Q: What does r2SCAN+rVV10 give for orthorhombic Sc5SbSe4 [Immm]?
A: The mass density is 5.20 g/cc, the ΔE vs. competing phases is 44 meV per atom, the cohesion energy is 5.15 eV atom⁻¹ and the DOS at the Fermi level is 0.56 per eV per atom.

Q: What does r2SCAN+rVV10 give for orthorhombic Cd2GeO4 [Pnma]?
A: The mass density is 5.44 g/cc, the ΔE vs. competing phases is 91 meV per atom and the cohesion energy is 4.11 eV atom⁻¹.
Measurements on it find a density of 6.4 g/cm³ (olivine, direct density measurement).

Q: What does r2SCAN+rVV10 give for LaGeBi [Cmcm]?
A: The mass density is 8.22 g/cc, the ΔE vs. competing phases is 26 meV per atom, the cohesion energy is 4.46 eV atom⁻¹ and the DOS at the Fermi level is 0.29 per eV per atom.

Q: What does DFT (r2SCAN) give for MgPd14Sn [P4/mmm]?
A: The mass density is 11.11 g/cc, the ΔE vs. competing phases is 12 meV per atom, the cohesion energy is 4.15 eV atom⁻¹ and the DOS at the Fermi level is 1.06 per eV per atom.

Q: What does DFT (PBEsol) give for Y5Pd2Te2 [Cmce]?
A: The mass density is 6.63 g/cc, the ΔE vs. competing phases is 27 meV per atom and the DOS at the Fermi level is 0.96 per eV per atom.

Task: estimate the rev-vdW-DF2 result for hexagonal Sb2Te [P-3m1].
Answer: mass density 6.41 g/cc, ΔE vs. competing phases 6 meV per atom and DOS at the Fermi level 0.06 per eV per atom

Q: What does DFT (r2SCAN) give for tetragonal SmMn2Ge2 [I4/mmm]?
A: The mass density is 7.23 g/cc, the ΔE vs. competing phases is -111 meV per atom and the DOS at the Fermi level is 0.47 per eV per atom.

Task: estimate the r2SCAN+rVV10 result for orthorhombic InSnBi [Pnma].
Answer: mass density 8.42 g/cc, ΔE vs. competing phases 119 meV per atom, cohesion energy 2.79 eV atom⁻¹ and DOS at the Fermi level 0.49 per eV per atom

Task: estimate the DFT (r2SCAN) result for hexagonal CaPt5 [P6/mmm].
Answer: mass density 15.49 g/cc, ΔE vs. competing phases -27 meV per atom, cohesion energy 5.65 eV atom⁻¹ and DOS at the Fermi level 0.53 per eV per atom

Q: What does DFT (r2SCAN) give for monoclinic Ca2ZnTeO6 [P21/c]?
A: The mass density is 5.22 g/cc, the ΔE vs. competing phases is 35 meV per atom and the cohesion energy is 4.73 eV atom⁻¹.

Task: estimate the DFT (r2SCAN) result for CdZn3S4 [P-43m].
Answer: mass density 4.34 g/cc, ΔE vs. competing phases 18 meV per atom and cohesion energy 3.07 eV atom⁻¹

Task: estimate the DFT (r2SCAN) result for tetragonal Ba3LaIn4 [P4/mmm].
Answer: mass density 5.70 g/cc, ΔE vs. competing phases 50 meV per atom, cohesion energy 3.00 eV atom⁻¹ and DOS at the Fermi level 0.44 per eV per atom

Task: estimate the r2SCAN+rVV10 result for orthorhombic Ca2Ga3Ge [Pmm2].
Answer: mass density 4.49 g/cc, ΔE vs. competing phases 9 meV per atom, cohesion energy 3.54 eV atom⁻¹ and DOS at the Fermi level 0.26 per eV per atom

Q: What does r2SCAN+D4 give for Al2Te3 [R-3m]?
A: The mass density is 5.28 g/cc, the ΔE vs. competing phases is 110 meV per atom and the DOS at the Fermi level is 0.16 per eV per atom.
When Al2Te3 (hexagonal, P63mc) is measured, the density is 4.5 g/cm³.

Q: What does DFT (PBEsol) give for hexagonal La5Ir19P12 [P-62m]?
A: The mass density is 14.03 g/cc, the ΔE vs. competing phases is 8 meV per atom and the DOS at the Fermi level is 0.40 per eV per atom.

Task: estimate the DFT (r2SCAN) result for orthorhombic La5Cu6 [Cmmm].
Answer: mass density 6.79 g/cc, ΔE vs. competing phases 16 meV per atom, cohesion energy 4.07 eV atom⁻¹ and DOS at the Fermi level 0.74 per eV per atom

Task: estimate the r2SCAN+U result for Ho2NiMnO6 [P21/c].
Answer: mass density 8.37 g/cc and ΔE vs. competing phases -35 meV per atom

Q: What does DFT (r2SCAN) give for tetragonal TcNi [P4/mmm]?
A: The mass density is 10.44 g/cc, the ΔE vs. competing phases is 284 meV per atom, the cohesion energy is 5.25 eV atom⁻¹ and the DOS at the Fermi level is 1.11 per eV per atom.

Task: estimate the DFT (r2SCAN) result for tetragonal ZnBeTe2 [P-4m2].
Answer: mass density 5.35 g/cc, ΔE vs. competing phases 19 meV per atom and cohesion energy 2.95 eV atom⁻¹

Task: estimate the r2SCAN+U result for Ni13Al4Sb2Si2O28 [C2/m].
Answer: mass density 5.21 g/cc and ΔE vs. competing phases 40 meV per atom

Q: What does DFT (r2SCAN) give for Pt7Cu [Fm-3m]?
A: The mass density is 19.96 g/cc, the ΔE vs. competing phases is -10 meV per atom, the cohesion energy is 5.54 eV atom⁻¹ and the DOS at the Fermi level is 1.16 per eV per atom.
Experiment gives it a density of 19.958 g/cm³ (kitagohaite, Ca7Ge type, calculated from X-ray cell).

Q: What does DFT (r2SCAN) give for perovskite DyRhO3?
A: The mass density is 9.15 g/cc and the ΔE vs. competing phases is -51 meV per atom.

Q: What does DFT (r2SCAN) give for rhombohedral Ca3Pd2 [R-3]?
A: The mass density is 4.27 g/cc, the ΔE vs. competing phases is -18 meV per atom, the cohesion energy is 3.51 eV atom⁻¹ and the DOS at the Fermi level is 0.37 per eV per atom.

Q: What does r2SCAN+rVV10 give for monoclinic HgCN2 [P21/c]?
A: The mass density is 6.63 g/cc, the ΔE vs. competing phases is 437 meV per atom and the cohesion energy is 4.09 eV atom⁻¹.

Task: estimate the r2SCAN+rVV10 result for LuRh3C [Pm-3m].
Answer: mass density 11.90 g/cc, ΔE vs. competing phases 27 meV per atom, cohesion energy 6.54 eV atom⁻¹ and DOS at the Fermi level 0.08 per eV per atom

Q: What does r2SCAN+rVV10 give for monoclinic C4H4N2S2 [P21/c]?
A: The mass density is 1.66 g/cc, the ΔE vs. competing phases is 154 meV per atom and the cohesion energy is 4.70 eV atom⁻¹.

Task: estimate the r2SCAN+rVV10 result for rhombohedral TlSbTe2 [R-3m].
Answer: mass density 7.21 g/cc, ΔE vs. competing phases -23 meV per atom and cohesion energy 2.76 eV atom⁻¹
Experiment gives it a density of 7.34 g/cm³ (X-ray density).

Task: estimate the DFT (r2SCAN) result for CuV5O12 [C2].
Answer: mass density 3.58 g/cc, ΔE vs. competing phases 19 meV per atom and cohesion energy 5.77 eV atom⁻¹

Task: estimate the DFT (r2SCAN) result for rhombohedral Sc2O3 [R-3].
Answer: mass density 3.84 g/cc and cohesion energy 7.14 eV atom⁻¹
When Sc2O3 (Ia-3) is measured, the cohesive energy is 7.03 eV per atom (with the zero-point motion left in, extrapolated to 0 K, from enthalpies of formation and atomisation). When Sc2O3 (cubic, Ia-3) is measured, the density is 3.86 g/cm³ (293 K).

Task: estimate the DFT (r2SCAN) result for orthorhombic TaW2B4 [Immm].
Answer: mass density 14.32 g/cc, cohesion energy 7.46 eV atom⁻¹ and DOS at the Fermi level 0.29 per eV per atom

Q: What does DFT (r2SCAN) give for cubic NiRh3 [Pm-3m] (without spin polarization)?
A: The mass density is 11.71 g/cc, the cohesion energy is 5.16 eV atom⁻¹ and the DOS at the Fermi level is 2.394 per eV per atom.

Task: estimate the DFT (r2SCAN) result for orthorhombic V5Si4 [Pnma].
Answer: mass density 5.14 g/cc, ΔE vs. competing phases 71 meV per atom, cohesion energy 5.18 eV atom⁻¹ and DOS at the Fermi level 0.75 per eV per atom